- Si₇C₃Ge₄ [Cm]: r²SCAN lattice constant a 11.78 Å, lattice constant b 3.531 Å, lattice constant c 10.73 Å
- Ca₄LaB₃O₁₀ [Cm], S_{O} defect (site 2 of 6), site fraction 1/20: HSE lattice constant a 8.436 Å, lattice constant b 15.83 Å, lattice constant c 3.686 Å, mean distance from the doped site to its nearest neighbour 1.839 Å, change in volume per atom 3.666 %
- SiSe₂ [P2₁/c]: r2SCAN+D3(BJ) lattice constant a 6.308 Å, lattice constant b 16.98 Å, lattice constant c 6.172 Å, β of the conventional cell 100.7 °
- PdTl₂ [I4/mcm]: r²SCAN lattice constant a 6.790 Å, lattice constant c 5.866 Å, density 12.65 g/cm³, mean distance to the nearest neighbour 2.924 Å, shortest distance between two atoms 2.924 Å [experimental value: a = 6.712, c = 5.748 Å (diffraction)]